When Na2CoAlO4 [C2/m] (-2.4% uniaxial strain along [001]) is calculated with DFT-PBEsol, the theoretical smallest direct gap is 1.170 eV. We ran r²SCAN+D3(BJ) on o-SiP2 [Pbam] (under +1.5% shear between [010] and [001]) and found that its mean electron effective mass is 0.32 m_e. We ran MACE-MPA-0 (machine-learned potential) on Fe3Co4Pd5 [Pmmm] and found that its lowest optical phonon at the zone centre (negative if imaginary) is 83.35 cm⁻¹. When Li4FeCo3O8 [R-3m] is calculated with DFT-PBE, the volume is 8 Å³/atom. When Al7PAs6 [Imm2] ((001) biaxial strain, ε = +1%) is calculated with DFT-PBE, the energy relative to the unstrained cell is 1.503 meV/atom and the mean in-plane stress, positive in tension is 1.060 GPa. When SnWO5 [Pm] ((001) biaxial strain, ε = +0.75%) is calculated with DFT-PBE, the theoretical band gap is 0.3 eV. We ran B3PW91 on PbSiP2 [P3m1] and found that its theoretical smallest direct gap is 1.956 eV. We ran MACE-MPA-0 (machine-learned potential) on BaSr2Ta3O9 [Cmmm] and found that its bulk modulus is 175 GPa. When Sr2HfZrO6 [P4/mmm] is calculated with LAK, the theoretical smallest direct gap is 4.502 eV. When CsNaVO3 [Cmcm] is calculated with DFT (r2SCAN), the net magnetic moment is 0.2 μB/atom. We ran DFT-PBEsol on ZrMoP [P-62m] and found that its lattice constant a is 6.881 Å, its lattice constant c is 3.416 Å, its density is 7.756 g/cm³ and its mean distance to the nearest neighbour is 2.564 Å. When HfTaNbC3 [P-3m1] (P-3m1 ordered phase, 0% dissimilar pairs) is calculated with PET-OMat-S (machine-learned potential), the formation energy is -0.7 eV/atom. We ran DFT-PBE on Fe2NiAu3 [Fd-3m] and found that its formation energy is 0.1 eV/atom. We ran PBE+U on Ca3FeGaO6 [R-3c] and found that its volume is 12 Å³/atom. When Y2TaNbO8 [P2] (under 4 GPa pressure) is calculated with DFT (r2SCAN), the theoretical smallest direct gap is 4.225 eV. When Ti6AlSiC4 [P-6m2] ((0001) biaxial strain, ε = +3%) is calculated with PET-OMAD-S (machine-learned potential), the energy relative to the unstrained cell is 23.36 meV/atom and the mean in-plane stress, positive in tension is 9.875 GPa. We ran DFT-PBE on NaInO2 [P4mm] and found that its density is 4.707 g/cm³, its mean distance to the nearest neighbour is 2.198 Å, its lattice constant a is 4.163 Å and its lattice constant c is 3.456 Å. When La5Si3 [I4/mcm] is calculated with DFT-PBEsol, the volume is 27 Å³/atom. Experiment gives La5Si3 (I4/mcm) a volume of 28.05 Å³/atom (diffraction). We ran DFT (LDA) on body-centered cubic W and found that its bulk modulus is 336 GPa. As measured, W (Im-3m) has a bulk modulus of 323.2 GPa (300 K). We ran WC on WMoO6 [P4/mmm] (remark: doubtful: it includes the strain energy of another functional's geometry) and found that its formation energy is -2.0 eV/atom. When Hg4S2SeTe [P3m1] is calculated with SCAN, the theoretical band gap is 0.0 eV. We ran MACE-MPA-0 (machine-learned potential) on a nanosheet of Sn2GeCdO4 (remark: without LO-TO splitting) and found that its highest zone-center phonon frequency is 503 cm-1. When a sheet of SnPtS4 (+3% uniaxial strain along a shortest lattice vector) is calculated with DFT-PBEsol, the ionization energy is 6.2 eV. We ran PBE+U on EuPt4Ga4 [P63/mmc] and found that its largest spin moment on one atom is 6.700 μB.